{"formula": "tetragonal Co2RuScC", "sg": "P4/mmm, #123", "xc": "WC", "net magnetic moment μ [μB/atom]": 0.19}
{"formula": "chalcopyrite MgGeP2", "xc": "DFT (PBEsol)", "C33 [GPa]": 78.62, "C44 [GPa]": 44.56, "Poisson's ratio νH in the Hill approximation": 0.308, "longitudinal sound velocity vl (polycrystalline) [km/s]": 6.021, "shear sound speed (polycrystalline) [km/s]": 3.172, "Debye temperature ΘD from the average sound velocity [K]": 377.4}
{"formula": "rhombohedral Rh3CoO8", "sg": "R-3m, #166", "xc": "rVV10", "net magnetic moment μ [μB/atom]": 0.11}
{"formula": "GePb3C3Sn", "sg": "Amm2", "xc": "DFT (PBEsol)", "bulk modulus B [GPa]": 77}
{"formula": "orthorhombic TiHf3Ba4O12", "sg": "Amm2, #38", "xc": "DFT (PBEsol)", "static relative permittivity": 42.5}
{"formula": "tetragonal SbPO5", "sg": "P4/nmm, #129", "xc": "r2SCAN meta-GGA", "ρ_calc [g cm⁻³]": 4.852, "average nearest-neighbor distance [angstrom]": 1.644, "cell length a [angstrom]": 6.424, "cell parameter along the c axis [angstrom]": 3.860, "mean nearest-neighbour (NN) distance of antimony for a coordination number of 5 [angstrom]": 1.956}
{"formula": "InRhF6", "sg": "R-3", "xc": "DFT (PBEsol)", "remark": "without LO-TO splitting", "highest optical phonon frequency at Γ [cm-1]": 582}
{"formula": "monoclinic AlPt2Co2", "sg": "C2/m, #12", "xc": "optB88-vdW", "density of electronic states g(E) within roughly 0.2 eV on either side of the Fermi level [states/eV per atom]": 0.950, "spin polarization P close to the Fermi level [%]": -49.83, "largest local magnetic moment (spin contribution) [μB]": 1.427}
{"formula": "orthorhombic Nb4CN3", "sg": "Cmm2, #35", "xc": "DFT (PBEsol)", "volume per atom [A^3/atom]": 10.8}
{"formula": "CuZn2GaS4", "sg": "I-42m", "xc": "HSE06 hybrid DFT", "calculated minimum direct band gap [eV]": 2.653}
{"formula": "TaNb4", "sg": "R-3m", "xc": "MACE-MPA-0 (machine-learned potential)", "remark": "doubtful: it relaxed to a cell whose proportions differ from the given one's by over 8%", "C44 [GPa]": 43.55, "Poisson's ratio νH in the Hill approximation": 0.421, "longitudinal sound velocity vl (polycrystalline) [km/s]": 4.578, "shear sound speed (polycrystalline) [km/s]": 1.687, "Debye temperature ΘD from the average sound velocity [K]": 216.4, "measured": "Nb0.8Ta0.2 (alloy, Im-3m): Debye temperature 257 K (calorimetric, low-temperature specific heat)"}
{"formula": "alpha-AlNaO2", "xc": "HSE06 hybrid DFT", "calculated VBM–CBM gap [eV]": 6.91}
{"formula": "La6Sb3Se2S", "sg": "C2/m", "xc": "r2SCAN meta-GGA", "lowest ω_opt(Γ) (< 0 if imaginary) [cm-1]": 60.32}
{"formula": "hexagonal YCsTe2", "sg": "P63/mmc, #194", "case": "lattice parameters set to CsLaTe2 values", "xc": "rSCAN", "calculated minimum direct band gap [eV]": 2.363}
{"formula": "cubic FeRuTiGe", "sg": "F-43m, #216", "case": "+1.5% [001] uniaxial strain", "xc": "HSE06 hybrid DFT", "remark": "without LO-TO splitting", "highest optical phonon frequency at Γ [cm-1]": 287}
{"formula": "cubic Ni4PtNb", "sg": "F-43m, #216", "xc": "r2SCAN meta-GGA", "formation enthalpy [eV per atom]": -0.36}
{"formula": "orthorhombic Be3Cd2S3Se2", "sg": "Imm2, #44", "xc": "r2SCAN meta-GGA", "volume per atom [A^3/atom]": 19.4}
{"formula": "monoclinic Ag2BaSiSTe3", "sg": "Cm, #8", "xc": "DFT (PBEsol)", "formation enthalpy [eV per atom]": -0.58}
{"formula": "hexagonal W3Se2Te4", "sg": "P-6m2, #187", "case": "-1.6% [0001] uniaxial strain", "xc": "rVV10", "strain energy per atom [meV per atom]": 1.108, "uniaxial normal stress (compression negative) [GPa]": -0.907}
{"formula": "orthorhombic SnAgCuY2", "sg": "Amm2, #38", "case": "at 2 GPa", "xc": "r2SCAN+SOC", "volume per atom [A^3/atom]": 21.9}
{"formula": "HfRh2Zn", "sg": "P4/mmm", "xc": "r2SCAN meta-GGA", "volume per atom [A^3/atom]": 15.0}
{"formula": "CoPdCu2In", "sg": "P3m1", "case": "on the lattice of CoPdAu2In", "xc": "r2SCAN meta-GGA", "density of electronic states g(E) within roughly 0.2 eV on either side of the Fermi level [states/eV per atom]": 0.545, "spin polarization P close to the Fermi level [%]": -27.07, "largest local magnetic moment (spin contribution) [μB]": 2.131}
{"formula": "cubic V4NbTi", "sg": "F-43m, #216", "xc": "PET-OMat-S (machine-learned potential)", "volume per atom [A^3/atom]": 15.1}
{"formula": "tetragonal Ca2SrBaSb2O", "sg": "I4mm, #107", "case": "biaxially strained by -2.4% in the (001) plane", "xc": "TASK", "calculated VBM–CBM gap [eV]": 1.61}